Computed values

DFT (PBEsol) run on GaAlSSe2 (Cc), -3% isotropic strain within the (001) plane (remark: without LO-TO splitting) finished: top zone-centre optical mode = 480 cm^-1
WC run on Cs3TaO2S2 (Imm2), external pressure of 2 GPa finished: calculated minimum direct band gap = 3.330 eV
DFT (PBEsol) run on Ta2WSi2 (P4/mbm) finished: lowest optical phonon frequency at Γ (imaginary shown as negative) = 93.93 cm^-1, ρph(300 K) in the ab plane = 37.14 μΩ cm, phonon-limited resistivity along the c axis at room temperature = 55.12 μΩ cm, electron-phonon coupling constant λ = 0.644, 300 K electron mean free path = 3.482 nm
PET-MAD-S 1.6 (machine-learned potential) run on InAl3SbAs3 (Pm) finished: volume = 25.8 Å³/atom
rMS-RPBEl run on InGa2PSb2 (P3m1), at 4 GPa finished: volume = 26.5 Å³/atom
rVV10 run on ZrO2 (Pca21), -1% biaxial strain in the (010) plane finished: calculated minimum direct band gap = 4.051 eV [measured: unstrained ZrO2 (monoclinic, P21/c): smallest direct gap 5.3 eV (electron energy loss spectroscopy)]
HSE06 hybrid DFT run on ScSbO4 (P2/c) finished: calculated minimum direct band gap = 4.801 eV
DFT (PBEsol) run on AlBAs2 (R3m), -2% uniaxial strain along [1-100] (remark: doubtful: the gap is so narrow that the bands may be crossed or inverted) finished: calculated bandgap energy = 0.05 eV
HSE06 hybrid DFT run on ordered KTe0.5Se1.5 (Cc), using the K2TeS3 cell parameters finished: calculated bandgap energy = 2.51 eV
r2SCAN meta-GGA run on BeCdPb2P4 (I-4) finished: lowest optical phonon frequency at Γ (imaginary shown as negative) = 60.51 cm^-1, κl,avg (300 K) = 12.41 W m-1 K-1, in-plane (⊥ c) lattice thermal conductivity at room temperature = 12.81 W m-1 K-1, lattice thermal conductivity parallel to c (300 K) = 11.61 W m-1 K-1, average lattice thermal conductivity of the isotopically pure crystal at room temperature = 12.67 W m-1 K-1
HSE06 hybrid DFT run on Ti2Ge (I4/mcm) finished: calculated bandgap energy = 0.00 eV
DFT (PBEsol) run on BaCa2Al (P4/mmm) finished: volume = 36.0 Å³/atom
vdW-DF3-opt1 run on CNH6F (R3m) finished: volume = 8.2 Å³/atom
optB88-vdW run on Pt2Au (Fmmm) finished: calculated bandgap energy = 0.00 eV
DFT (PBEsol) run on KNdSe2 (R-3m) finished: magnetic moment = 0.75 μB/atom
HSE06 hybrid DFT run on Li4Si2SeS5 (P1) finished: theoretical density = 2.227 g/cc, mean NN distance = 2.214 Å, a-axis length = 6.359 Å, cell length b = 6.567 Å, c-axis lattice parameter = 6.796 Å, average nearest-neighbor distance around Se (CN = 4) = 2.503 Å
rigid-ion Morse (force field) run on MgZnO2 (R3m), -0.5% biaxial strain in the (0001) plane finished: E_strain = 0.426 meV/atom, ⟨σ∥⟩ (tension positive) = -1.172 GPa
PBEsol+D3(BJ) run on BGa4P4Sb (R3m) finished: electronic density of states near the Fermi level (within about 0.2 eV) = 0.112 states/eV per atom
HSE06 hybrid DFT run on In2Al5P3As4 (R3m), using the In2Ga5P3As4 cell parameters finished: calculated bandgap energy = 1.96 eV
DFT (PBEsol) run on Pd3Cu (I4/mmm) finished: c-axis resistivity–mean free path product = 9.325 10⁻¹⁶ Ω m²
HSE06 hybrid DFT run on Rh4Co (I4/m) finished: lowest optical phonon frequency at Γ (imaginary shown as negative) = 141.2 cm^-1
PBEsol0+SOC run on CdZn3SiO6 (R3m) finished: calculated minimum direct band gap = 2.584 eV
HSE06 hybrid DFT run on TaRhCoZn (I-4m2), external pressure of 20 GPa finished: volume = 12.6 Å³/atom
HSE06 hybrid DFT run on Mo3Pb (Pm-3n) finished: lowest optical phonon frequency at Γ (imaginary shown as negative) = 74.47 cm^-1
OFR2 run on NiAu3 (P63/mmc) finished: E_f = 0.09 eV atom⁻¹
MACE-MPA-0 (machine-learned potential) run on Mo2ZrN (Cmmm), using the Hf2ZrN cell parameters finished: lowest optical phonon frequency at Γ (imaginary shown as negative) = -45.02 cm^-1
r²SCAN+rVV10 run on BiGeSbSe4 (R3m) finished: E_f = -0.28 eV atom⁻¹
HSE06 hybrid DFT run on K2HfTaO6 (Fm-3m) finished: lowest optical phonon frequency at Γ (imaginary shown as negative) = 162.5 cm^-1
MACE-MPA-0 (machine-learned potential) run on Ga4AlNAs4 (R3m) finished: volume = 21.2 Å³/atom
SevenNet-0 (machine-learned potential) run on Ir5Ni (P4/mmm) finished: lowest optical phonon frequency at Γ (imaginary shown as negative) = 45.19 cm^-1
HSE06 hybrid DFT run on CsSrSb2As2 (Pm) finished: electronic density of states near the Fermi level (within about 0.2 eV) = 0.237 states/eV per atom
DFT (PBEsol) run on KLi2P (Pmmn) finished: K0 = 24 GPa